First-principles data

Crystal; Symmetry; System; Method; Remark; Result; experiment
HfZrGe2O8; C2; substitutional In impurity at the Ge site (site 1 of 2), substituted fraction x = 1/4; DFT-PBE; -; "calculated widest gap near the Fermi level 3.978 eV; calculated gap between filled and empty levels 0.000 eV"; -
In2AlP3; P3m1; -; DFT-HSE06; -; "calculated widest gap near the Fermi level 1.904 eV; calculated gap between filled and empty levels 1.904 eV"; -
Rb2KTaO8; I-42m; neutral O vacancy (site 2 of 2), calculated in a cell of 24 atoms; DFT-HSE06; -; "calculated widest gap near the Fermi level 5.422 eV; calculated gap between filled and empty levels 5.422 eV"; -
ordered Mo0.5W0.5Se2; P-6m2; -; HSEsol; -; "calculated widest gap near the Fermi level 1.256 eV; calculated gap between filled and empty levels 1.256 eV"; Mo0.5W0.5Se2 (monolayer, P63/mmc): optical gap = 1.57 eV (monolayer, 300 K, photoluminescence)
GaAl5P6; P1; neutral P vacancy (site 3 of 6), calculated in a cell of 48 atoms; PBE+D4; -; "calculated widest gap near the Fermi level 0.940 eV; calculated gap between filled and empty levels 0.000 eV"; -
SnGeO2; P4/nmm; neutral O vacancy (next to 4 Sn), 32-atom cell; HSE06@PBE; doubtful; calculated widest gap near the Fermi level 0.596 eV; -
stishovite (SiO2); P42/mnm; Al substituting for Si, 1 in 8; DFT (LDA); -; "calculated widest gap near the Fermi level 5.694 eV; calculated gap between filled and empty levels 0.000 eV"; undoped SiO2 (P42/mnm): optical gap = 8.75 eV (single crystal, 290 K, optical absorption threshold)
w-boron nitride; -; -; PBEsol0; -; "calculated widest gap near the Fermi level 7.134 eV; calculated gap between filled and empty levels 7.134 eV"; BN (h-BN, P63/mmc): band gap = 6.1 eV
lead zirconate titanate 50/50; Pm; neutral O vacancy (next to 2 Ti), calculated in a cell of 30 atoms; DFT-PBEsol; -; "calculated widest gap near the Fermi level 1.333 eV; calculated gap between filled and empty levels 0.831 eV"; -
LaYNb2O8; C2; neutral O vacancy (site 1 of 4), calculated in a cell of 24 atoms; DFT-PBEsol; -; "calculated widest gap near the Fermi level 2.557 eV; calculated gap between filled and empty levels 0.858 eV"; -
InAl2P2As; P3m1; substitutional Sn impurity at the In site, substituted fraction x = 1/4; DFT-HSE06; -; "calculated widest gap near the Fermi level 1.810 eV; calculated gap between filled and empty levels 0.000 eV"; -
MgZnO2; P3m1; neutral Mg vacancy, under -4.5% of biaxial strain in the (0001) plane, 36-atom cell; DFT-PBEsol; doubtful: the moment doesn't fit the electron count, so bands are partly filled on this k-mesh; "calculated widest gap near the Fermi level 1.885 eV; calculated gap between filled and empty levels 0.000 eV"; Mg0.5Zn0.5O (alloy): band gap = 4.5 eV (film, metastable solid solution)